crystal; symmetry; system; theory; remark; result; observed
Ba₃Ag₄Bi₄; Immm, #71; -; r2SCAN+rVV10; -; total magnetic moment per atom 0.00 μB per atom; -
Gd₃TlO; Pm3̄m, #221; -; r2SCAN+rVV10; -; formation energy -1.51 eV/atom; -
La₃MgO (111) surface; Pm3̄m, #221; -; r2SCAN+rVV10; -; electron work function 3.27 eV; -
GeS₂; I4̄2d, #122; Pd interstitial; the study of a defect (r2SCAN, against HSE06's band edges); -; "defect formation enthalpy at mid-gap E_F under the growth conditions most favourable to the defect 1.37 eV; formation energy of the interstitial with the Fermi level at midgap, referenced to the pure element 0.72 eV"; -
Ti₂NbC₃ (010) surface; Pnma, #62; -; DFT (r2SCAN); -; r2SCAN molecular adsorption energy of H₂O -0.60 eV; -
3R-Ta₂CS₂; -; -; r2SCAN+D4; -; formation energy -1.08 eV/atom; -
CaLuF₅; C2/c, #15; -; DFT (r2SCAN); -; "ρ 4.33 g cm⁻³; decomposition energy ΔE_d (compound minus competing phases) 117 meV/atom; cohesive energy E_c 5.73 eV/atom"; -
Zn2AuBS4; I-42m; -; hybrid DFT (HSE06); -; "calculated smallest direct band-gap energy E_g,dir 2.79 eV; calculated E_g (with SOC) 2.30 eV; ρ 5.42 g cm⁻³; decomposition energy ΔE_d (compound minus competing phases) 88 meV/atom"; -
CuGeO₃ (111̄) surface; P2₁/c, #14; -; r2SCAN+U+rVV10; -; surface energy γ 1.14 J/m²; -
BiInSe3; R3m; -; G0W0@r2SCAN; -; calculated electronic energy gap E_g in the G0W0 approximation 1.05 eV; BiInSe3 (alloy, R-3m): band gap = 0.85 eV (film, optical)
Co₆Pd₅; P1̄, #2; -; DFT (r2SCAN); -; "ρ 10.24 g cm⁻³; decomposition energy ΔE_d (compound minus competing phases) 73 meV/atom; cohesive energy E_c 4.39 eV/atom; density of states at the Fermi level 0.75 per eV per atom"; -
Sb₂OS₂; P1̄, #2; -; HSE06+D3; -; "calculated smallest direct band-gap energy E_g,dir 1.78 eV; calculated E_g (with SOC) 1.74 eV; ρ 5.20 g cm⁻³; decomposition energy ΔE_d (compound minus competing phases) -3 meV/atom"; density = 4.6 g/cm³ (kermesite)
Mo₆GaGe (201) surface; Pm3̄, #200; -; DFT (r2SCAN); -; surface energy γ 2.78 J/m²; -
Gd2BiO2; I4/mmm; (001) surface; r2SCAN+rVV10; -; electron work function 5.37 eV; -
Ba₃Sm₂WO₉; Immm, #71; -; DD-r2SCANH; 4f levels left out; calculated E_gap 3.84 eV; -
LaPdAg₂ (101) surface; I4/mmm, #139; -; DFT (r2SCAN); -; surface energy γ 0.85 J/m²; -
TiSCl; Pmmn, #59; -; r2SCAN+rVV10; -; bulk modulus B 32 GPa; -
V₃GaC₂; P6₃/mmc, #194; -; DFT (r2SCAN); -; total magnetic moment per atom 0.00 μB per atom; -
BiMg₄Ga₇Sn₄N₁₆; I4̄, #82; -; r2SCANh; -; "calculated E_g (with SOC) 0.51 eV; ρ 5.96 g cm⁻³; decomposition energy ΔE_d (compound minus competing phases) 149 meV/atom"; -
Ru₅Ir₄ (301) surface; I4/mmm, #139; -; RPBE; -; RPBE molecular adsorption energy of N₂ -0.29 eV; -
tetragonal Sr₂ZnMoO₆ (100) surface; -; -; r2SCAN+rVV10; -; surface energy γ 1.15 J/m²; -
Ti4TaGe3; I4/mcm; (112) surface; DFT (r2SCAN); -; electron work function 3.86 eV; -
Ti3Ru4Si; R-3m; (11-20) surface; DFT (r2SCAN); -; electron work function 4.50 eV; -
CuCrAs2S6; C2/c; -; r2SCAN+rVV10; -; atomic volume 20.1 Å³ per atom; -